Volume: theory against experiment

K3Bi5Cu2S10 (Pnnm)
- calculated, r2SCAN+rVV10: 25.07 Å³/atom
- experiment: 25.30 Å³/atom (diffraction)

C7H9NO2 (P-1)
- calculated, r2SCAN+rVV10: 8.1 Å³/atom
- experiment: 8.81 Å³/atom (294 K, diffraction)

C4H6N10 (P21/c)
- calculated, r2SCAN+D3(BJ): 8.916 Å³/atom
- calculated, rVV10: 9.026 Å³/atom
- calculated, r2SCAN+rVV10: 8.79 Å³/atom
- experiment: 9.22 Å³/atom (193 K, diffraction)

α-MgCl2 (R-3m)
- calculated, r2SCAN meta-GGA: 23.31 Å³/atom
- calculated, revPBE+D3: 22.52 Å³/atom
- calculated, DFT-LDA: 20.88 Å³/atom
- experiment: 21.88 Å³/atom (diffraction)

RbLiZn2O3 (P42/mnm)
- calculated, r2SCAN meta-GGA: 12.97 Å³/atom
- calculated, r2SCAN+rVV10: 12.79 Å³/atom
- experiment: 13.08 Å³/atom (diffraction)

YCo3B2 (P6/mmm)
- calculated, HSE06 hybrid DFT: 10.51 Å³/atom
- calculated, DFT-LDA: 10.27 Å³/atom
- calculated, GGA-PBEsol: 10.52 Å³/atom
- experiment: 11.01 Å³/atom (diffraction)
- experiment: 11.11 Å³/atom (diffraction)
- experiment: 11.18 Å³/atom (diffraction)

C4H2O2SCl2 (C2/c)
- calculated, r2SCAN+rVV10: 14.6 Å³/atom
- calculated, r2SCAN+D4: 14.99 Å³/atom
- experiment: 15.96 Å³/atom (296 K, diffraction)

Ca6Al7O16 (I-43d)
- calculated, r2SCAN+rVV10: 14.78 Å³/atom
- calculated, r2SCAN meta-GGA: 14.88 Å³/atom
- experiment: 14.79 Å³/atom (diffraction)

Cs2MnS2 (Ibam)
- calculated, HSE06 hybrid DFT: 33.49 Å³/atom
- calculated, GGA-PBEsol: 31.69 Å³/atom
- calculated, GGA-PBE: 33.97 Å³/atom
- experiment: 33.54 Å³/atom (diffraction)

CuScO2 (R-3m)
- calculated, HSE06 hybrid DFT: 10.95 Å³/atom
- experiment: 12.75 Å³/atom (diffraction)

KFe(SO4)2 (C2/m)
- calculated, r2SCAN meta-GGA: 13.8 Å³/atom
- calculated, r2SCAN+U: 13.81 Å³/atom
- calculated, PBE+U: 14.58 Å³/atom
- experiment: 13.74 Å³/atom (diffraction)
- experiment: 13.72 Å³/atom (diffraction)

C16H28N2O2Zn (C2)
- calculated, r2SCAN+rVV10: 8.439 Å³/atom
- calculated, r2SCAN+D3(BJ): 8.489 Å³/atom
- calculated, rVV10: 8.503 Å³/atom
- experiment: 8.84 Å³/atom (110 K, diffraction)

Tl2Ba2O5 (Pnma)
- calculated, r2SCAN meta-GGA: 18.37 Å³/atom
- experiment: 18.17 Å³/atom (diffraction)

Rb2Se5 (P212121)
- calculated, GGA-PBE: 35.81 Å³/atom
- calculated, r2SCAN+rVV10: 31.29 Å³/atom
- calculated, PET-OMat-S (machine-learned potential): 36.44 Å³/atom
- experiment: 32.22 Å³/atom (diffraction)

GdFe3 (R-3m)
- calculated, GGA-PBEsol: 14.22 Å³/atom
- calculated, PET-OMat-S (machine-learned potential): 15.34 Å³/atom
- experiment: 15.70 Å³/atom (diffraction)

α-K2Te2
- calculated, GGA-PBE: 43.95 Å³/atom
- calculated, r2SCAN meta-GGA: 43.15 Å³/atom
- calculated, GGA-PBEsol: 41.51 Å³/atom
- experiment: 43.66 Å³/atom (diffraction)